Calculated properties

According to rev-vdW-DF2, PN2Cl5 in P1 (remark: doubtful) has an electron effective mass m* of 2.89 mₑ. According to LDA, C10H6S2 in P-1 (at 1.5 GPa) has an electron effective mass m* of 1.34 mₑ. According to GGA-PBEsol, SrSi2 in P4332 has a calculated bandgap energy of 0.0 eV. When SrSi2 (P4332) is measured, the band gap is 0.04 eV (SrSi2 type, thermal gap from carrier density at 180-300 K, Hall carrier density). At the HSE06 level, ordered Mg0.25Hg0.25Zn0.5Te in R3m shows a calculated smallest valence-to-conduction band gap at the same k-point of 1.323 eV and an orientationally averaged effective hole mass (harmonic average) of 0.238 mₑ. According to HSE06, Cs2NaCoC6N6 in Fm-3m (+1.2% biaxial strain in the (001) plane) has an average volume per atom of 21 A^3/atom. According to r2SCAN+D3(BJ), Bi2Te3-type indium sesquitelluride in R-3m has an average volume per atom of 31 A^3/atom. Measurements on In2Te3 (F-43m) find a volume of 35.18 Å³/atom (diffraction). At the MACE-MPA-0 (machine-learned potential) level, InAl2B2BiSb4 in Imm2 shows an average volume per atom of 26 A^3/atom. According to r²SCAN, Rh8CuNi in P4/mmm (at 8 GPa) has a near-Fermi-level density of states (DOS, window half-width ≈ 0.2 eV) of 1.261 states/eV per atom.